formula; symmetry; system; theory; result; observed
YMgSn; I4/mmm; -; r2SCAN; magnetic moment per atom 0.00 μB per atom; -
α-NaAlO2; R-3m; -; r2SCAN; magnetic moment per atom 0.00 μB per atom; -
IrCuSnSb; P3m1; -; r2SCAN; "mass density 10.64 g cm⁻³; cohesive energy of the solid 4.36 eV per atom; DOS(E_F) 0.393 per eV per atom"; -
CaBe2Ge2-type SrPt2As2; -; -; r2SCAN+rVV10; "maximum phonon frequency ω_max at the Gamma point (no NAC) 214 cm^-1; lowest optical phonon frequency -56 cm^-1"; -
LaNiN; P4_2/mmc; -; PBEsol; resistivity ρ at 300 K 87.3 micro-ohm cm; -
CsTiCuAs2; I-4m2; -; PBE; ΔH_f -0.63 eV per atom; -
Ba2TiNbO5S; P4mm; wavelength: 633, thickness: 10; r2SCAN; "yellowness (b*) -10; chroma 10; fraction of incident solar radiation absorbed by a flat surface 72 %; daylight transmittance at a film thickness of 10 nm 91 %; bandwidth of hyperbolic dispersion 0.26 eV; ΔR between polarizations at 633 nm 3 points"; -
Rb2KBiF6; C2/m; -; HSE06, of the electrons alone, at long wavelengths; "birefringence magnitude 0.008; refractive index 1.443"; -
RbGeCl3; P21/m; -; G0W0 with the Bethe-Salpeter equation (from r2SCAN); "calculated G0W0+BSE optical gap 4.99 eV; lowest zero-momentum exciton energy E_X (G0W0/BSE) 5.00 eV; calculated excitonic binding energy entering the optical bandgap 1.13 eV"; optical gap = 3.9 eV (powder, UV-visible absorption edge)
Na3Li2ReO6; C2/m; -; an optimally tuned hybrid with spin-orbit coupling; calculated band gap E_g 4.37 eV; -
NaGaTe2; I4/mcm; -; r2SCAN; average electron effective mass 0.21 m₀; -
Pd5InP; P4/mmm; -; PBEsol; "electron-phonon resistivity at 300 K along the direction of highest conductivity 8.37 micro-ohm cm; resistivity anisotropy ρ_max/ρ_min 1.68; phonon-limited electrical resistivity at 77 K from the Ziman formula 1.94 micro-ohm cm; temperature coefficient of resistivity (TCR) due to electron-phonon scattering at 300 K 0.36 % per K; Drude relaxation time at 300 K 37.2 fs; PBEsol plasma energy 3.38 eV"; -